According to DFT-HSE06, NaLi2GaP2 (No. 122) has a theoretical smallest direct band-gap energy Eg,dir of 2.24 eV.

Experimentally, Ag2BaGeS4 (I-42m) has a density of 4.898 g/cm³ (tetragonal, calculated from X-ray cell). According to DFT-HSE06, Ag2BaGeS4 (No. 121) has a theoretical smallest direct band-gap energy Eg,dir of 2.23 eV, a ρ of 4.80 g/cm³ and an E_compound − E_competing phases of -48 meV/atom.

At the DFT-PBE level, elpasolite K2NaAlF6 shows a theoretical smallest direct band-gap energy Eg,dir of 6.85 eV.

According to HSE06+D3, TlAsO2 (Cc) has a theoretical smallest direct band-gap energy Eg,dir of 3.40 eV, a ρ of 7.11 g/cm³ and an E_compound − E_competing phases of 2 meV/atom.

At the DFT-r2SCAN level, Ba2TaO3(BO3) (No. 4) shows a theoretical smallest direct band-gap energy Eg,dir of 3.43 eV.

According to DFT-HSE06, HfCuPO (P4/nmm) has a theoretical smallest direct band-gap energy Eg,dir of 0.99 eV, a ρ of 9.21 g/cm³ and an E_compound − E_competing phases of 107 meV/atom.

Experimentally, BiCdO2I (alloy, I4/mmm) has a band gap of 2.52 eV (nanostructure, optical absorption edge). According to DFT-HSE06, BiCdO2I (No. 38) has a theoretical smallest direct band-gap energy Eg,dir of 2.81 eV.

At the DFT-HSE06 level, Lu2AgNbO6 (No. 58) shows a theoretical smallest direct band-gap energy Eg,dir of 4.09 eV, a ρ of 7.96 g/cm³ and an E_compound − E_competing phases of 53 meV/atom.